DFT results

1. ordered Mg0.5Zn0.5Te (P-4m2), biaxial ε∥ = -2.25%, (001) plane: WC calculated Eg (direct) 1.552 eV
2. Rb2LiIrBr6 (P-3m1), +2.4% biaxial strain in the (11-20) plane, other dimensions held: PBEsol calculated Eg (direct) 1.696 eV
3. delafossite silver aluminum oxide (R-3m): PBEsol+D3 calculated Eg (direct) 2.911 eV
4. 2H-YCuO2 (P63/mmc), uniaxial ε_[0001] = +1.6%, ε⊥ = 0: r²SCAN+D3(BJ)-ATM calculated Eg (direct) 3.036 eV
5. Li4OBr2 (I4/mmm), under uniaxial strain of +0.75% in the [110] direction: TASK calculated Eg (direct) 7.455 eV
6. AuGaTe2 (P1), biaxial ε∥ = -0.5%, (001) plane: HSE06+D3(BJ) calculated Eg (direct) 1.340 eV
7. LiGaS2 (I-42d): EV93 calculated Eg (direct) 3.713 eV; vs experiment: LiGaS2 (Pna21): optical gap 4.02 eV (at 80 K, from a Tauc plot of absorption, on a single crystal)
8. Rb2CdI3Cl (Immm): HSE06 calculated Eg (direct) 3.034 eV
9. CdZn2O3 (Imm2): r²SCAN calculated Eg (direct) 0.556 eV
10. Al2SnS (I-42d): HSE06 calculated Eg (direct) 1.892 eV
11. BAlAs2 (Pmm2), biaxial ε∥ = -3%, (001) plane: LDA (remark: doubtful: the gap is so narrow that the bands may be crossed or inverted) calculated Eg (direct) 0.150 eV
12. Sc3In2Al2N7 (R-3m), +2% biaxial strain in the (0001) plane: PBE0 calculated Eg (direct) 3.154 eV, strain energy Es 13.63 meV per atom, average in-plane stress (σxx + σyy)/2 (tensile > 0) 9.821 GPa
13. LiNbO3-type zinc metatitanate (R3c): HSE06 calculated Eg (direct) 4.641 eV; vs experiment: ZnTiO3 (R-3): band gap 3.1 eV
14. Ge2MgSe2Te (Immm): HSE06 calculated Eg (direct) 1.315 eV, hole eff. mass (directional harmonic avg.) 0.117 mₑ
15. KLuO2 (R-3m): B3LYP calculated Eg (direct) 5.608 eV
16. tetragonal bismuthyl iodide (P4/nmm): DD-r²SCANH calculated Eg (direct) 2.878 eV; vs experiment: smallest direct gap 1.94 eV (298 K, optical absorption)
17. ordered AlP0.4As0.6 (I-4m2), under an applied pressure of 3 GPa: HSE06 calculated Eg (direct) 2.192 eV
18. B3N2As (I-4m2): DSH calculated Eg (direct) 1.980 eV
19. ordered In0.5Al0.5As0.5Sb0.5 (P-4m2): HSE06 calculated Eg (direct) 0.855 eV
20. YSF (yttrium sulfide fluoride) (Pnma), biaxial ε∥ = -2%, (001) plane: r²SCAN+D3(BJ) calculated Eg (direct) 3.798 eV
21. ordered Cd0.4Zn0.6Se0.2Te0.8 (R3m): r²SCAN+rVV10 calculated Eg (direct) 0.978 eV
22. CdZn3Te4 (P-43m): TPSSh calculated Eg (direct) 1.791 eV
23. MgHfSiO5 (Cc), under an applied pressure of 12 GPa: HSE06 calculated Eg (direct) 6.313 eV
24. CdZnSeTe (Pmm2), +3% biaxial strain in the (001) plane: HSE06 calculated Eg (direct) 1.485 eV
25. HgMg3O4 (P-4m2): HSE06 calculated Eg (direct) 2.098 eV
26. 1T-hafnium diselenide, under uniaxial strain of -0.5% in the [0001] direction: TPSSh calculated Eg (direct) 2.074 eV; vs experiment: unstrained HfSe2 (1T, P-3m1): smallest direct gap 2.02 eV (reflectivity)
27. LaGe2TaO8 (I-4): LMBJ calculated Eg (direct) 4.926 eV
28. AlGa2As2Sb (P3m1): PBEsol0 calculated Eg (direct) 0.975 eV
29. B8 barium monoxide: PBEsol calculated Eg (direct) 2.441 eV; vs experiment: BaO (NaCl type, Fm-3m): smallest direct gap 3.98 eV (single crystal, 2 K, direct gap at X point)
30. AlB2P2As (Imm2), under an applied pressure of 5 GPa: PBEsol+SOC (remark: doubtful: the gap is so narrow that the bands may be crossed or inverted) calculated Eg (direct) 0.158 eV
31. In3BP4 (Pmm2): GW (G0W0@PBE) calculated Eg (direct) 1.121 eV
32. MgZn2Se3 (I-4m2), -2% biaxial strain in the (001) plane: RS-DDH calculated Eg (direct) 2.858 eV